DFT results

Calculations on NbO (P4/nmm) with PBEsol yield a formation energy of -1.82 eV/atom. When NbO (Pm-3m) is measured, the formation enthalpy is -406 kJ/mol, or -2.1 eV/atom (298 K).
Calculations on Hf2Ga3 (Cmcm) with r2SCAN (remark: doubtful: it includes the strain energy of another functional's geometry) yield a formation energy of -0.45 eV/atom.
With PBEsol, we obtain for SnPb5S5Se (Pm, monoclinic) ([100] axis strained uniaxially by -2%) a volume of 25.5 Å³/atom.
Calculations on C6H16O4P2 (P-1, triclinic) (P = 8 GPa) with r2SCAN+D3(BJ) (remark: doubtful: the cell isn't fully relaxed) yield a volume of 6.7 Å³/atom. Experiment gives C6H16O4P2 (P-1) at ambient pressure a volume of 9.21 Å³/atom (294 K, diffraction).
Calculations on Be4HgS2Te3 (R3m, rhombohedral) with r2SCAN yield a density of 5.293 g/cm³, a mean distance to the nearest neighbour of 2.296 Å, a lattice constant a of 3.896 Å, a lattice constant c of 48.94 Å and a mean distance from the Be site to its 4 nearest neighbours of 2.344 Å.
Calculations on CoPt2Ni5 (I4/mmm) (-1.5% uniaxial strain along [001]) with PBEsol yield a mean transverse strain of 0.576 %.
With PBEsol, we obtain for V3GeN (Cmcm, orthorhombic) (biaxial ε∥ = +2.4%, (001) plane) a density of states within about 0.2 eV of the Fermi level of 0.786 states/eV per atom, an energy relative to the unstrained cell of 11.14 meV/atom and a mean in-plane stress, positive in tension of 6.295 GPa.
Calculations on Cd2Hg4SeTe5 (Cm, monoclinic) (cell parameters taken from Hg4Zn2SeTe5) with HSE06 yield a theoretical smallest direct gap of 0.515 eV.
With MACE-MPA-0 (machine-learned potential), we obtain for In2Mg2O5 (P63/mmc, hexagonal) a volume of 13.4 Å³/atom.
With r2SCAN, we obtain for BiGaSe4 (Cmmm, orthorhombic) a formation energy of -0.05 eV/atom.
Calculations on C4H4I2ZnN2 (Imma, orthorhombic) with sX-LDA yield a mean electron effective mass of 1.36 m_e.
With LDA, we obtain for PtSn2VS8 (P-3m1, trigonal) (FM ordering) (remark: doubtful: it includes the strain energy of another functional's geometry) a formation energy of -0.58 eV/atom.
Calculations on Cu3RhHf2 (P4mm, tetragonal) with r2SCAN yield a formation energy of -0.38 eV/atom.
Calculations on Al6CoWMo (P2, monoclinic) with PET-OMat-S (machine-learned potential) (remark: without LO-TO splitting) yield a highest zone-center phonon frequency of 417 cm-1.
With MACE-MPA-0 (machine-learned potential), we obtain for PbInScCl6 (P312, trigonal) a volume of 33.9 Å³/atom.
Calculations on C16H4I4N4 (P-1, triclinic) with PET-OMAD-S+D3(BJ) (machine-learned potential) yield a lowest optical phonon at the zone centre (negative if imaginary) of 41.71 cm⁻¹.